{"compound": "face-centered cubic Ag", "system": "+4.5% [001]/[110] shear strain", "method": "r²SCAN", "intrinsic resistivity at 300 K [μΩ-cm]": 1.8, "experiment": "unstrained Ag (Fm-3m): resistivity 1.62 μΩ cm (bulk)"}
{"compound": "RuB2", "space_group": "Pmmn", "method": "GGA-PBEsol", "intrinsic resistivity at 300 K [μΩ-cm]": 29.9, "experiment": "resistivity 22.5 μΩ cm (orthorhombic layered, puckered boron honeycomb, 315 K, electrical transport)"}
{"compound": "Au", "space_group": "I4/mmm", "method": "GGA-PBEsol", "intrinsic resistivity at 300 K [μΩ-cm]": 2.4, "experiment": "Au (Fm-3m): resistivity 2.2 μΩ cm (bulk value)"}
{"compound": "CsCl-type OsTi", "method": "GGA-PBEsol", "intrinsic resistivity at 300 K [μΩ-cm]": 4.0}
{"compound": "B2 CoAl", "space_group": "Pm-3m", "system": "-1% uniaxial strain along [001]", "method": "GGA-PBEsol", "intrinsic resistivity at 300 K [μΩ-cm]": 3.8, "experiment": "unstrained CoAl (Pm-3m): resistivity 16.6 μΩ cm"}
{"compound": "CaCd", "space_group": "Pm-3m", "system": "on the lattice of SrCd", "method": "r²SCAN", "intrinsic resistivity at 300 K [μΩ-cm]": 16.5}
{"compound": "RuTi", "space_group": "Pm-3m", "system": "on the lattice of RuAl", "method": "GGA-PBEsol", "intrinsic resistivity at 300 K [μΩ-cm]": 4.1}
{"compound": "Hf2InC MAX phase", "space_group": "P63/mmc", "method": "GGA-PBEsol", "intrinsic resistivity at 300 K [μΩ-cm]": 11.9, "experiment": "resistivity 20 μΩ cm (polycrystal, 295 K)"}